* CuAsO4 in I-4: DFT (PBEsol) (remark: doubtful) static dielectric constant 10.5
* InLa2NaTe4 in P2/m: DFT (PBEsol) (remark: doubtful) static dielectric constant 19.6
* NaLiCdTiO4 in I-4, -1.5% biaxial strain in the (001) plane: DFT (PBEsol) static dielectric constant 7.8
* ScTaO4 (scandium orthotantalate) in C2/c, with the lattice vectors of YTaO4: DFT (PBEsol) static dielectric constant 57.4
* CdCN2 in R-3m, +3.6% shear strain between [11-20] and [1-100]: r²SCAN+D3(BJ) static dielectric constant 10.7
* alpha-cristobalite germanium oxide in P4_12_12, (110) in-plane biaxial strain of +2%: r²SCAN+D3(BJ)-ATM static dielectric constant 5.3; vs experimental value: unstrained GeO2 (P42/mnm): static permittivity 14.5 (single crystal, in the basal plane, infrared reflectance)
* AlBPSb in P3m1: DFT (PBEsol) (remark: doubtful) static dielectric constant 11.7
* LuKSe2 in P-3m1, (10-10) in-plane biaxial strain of -1%: DFT (PBEsol) static dielectric constant 12.6
* GaAlBaSe4 in Ama2: DFT (PBEsol) static dielectric constant 9.5
* LaCaAsS in R3m: r²SCAN+D3(BJ) (remark: doubtful) static dielectric constant 19.7
* HfZnO3 in R-3: r2SCAN meta-GGA static dielectric constant 19.7
* CsAlH4 in F-43m: DFT-LDA static dielectric constant 5.4
* Ti2Ru3Sb2 in R3m: DFT (PBEsol) (remark: doubtful) static dielectric constant 51.0
* BiRb3F6 in R3: r2SCAN meta-GGA static dielectric constant 6.1
* SnInAlSrO6 in R3, (11-20) in-plane biaxial strain of -1%: DFT (PBEsol) static dielectric constant 9.5
* Bi2Sb4O8Te in P-1: DFT (PBEsol) static dielectric constant 34.3
* K2RbCsCl4 in P2/m: r2SCAN meta-GGA static dielectric constant 5.1
* Al3InP2As2 in R3m, under an applied pressure of 6 GPa: DFT (PBEsol) static dielectric constant 11.2
* Mg6TeS5 in Cm: DFT (PBEsol) static dielectric constant 7.2
* Al3GaP2Sb2 in Pm: DFT (PBEsol) (remark: doubtful) static dielectric constant 13.1
* PbThRbCsS4 in P2/m: DFT (PBEsol) static dielectric constant 17.4
* CdZn2MgS2Se2 in Pm: r2SCAN meta-GGA static dielectric constant 8.6
* ceria (cerium(IV) oxide), (110) in-plane biaxial strain of -1.5%: r2SCAN meta-GGA static dielectric constant 27.0; vs experimental value: unstrained CeO2 (Fm-3m): static permittivity 23 (microwave dielectric resonator)
* Hf3Ba4O10 in I4/mmm, under an applied pressure of 4 GPa: r²SCAN+D3(BJ) static dielectric constant 27.5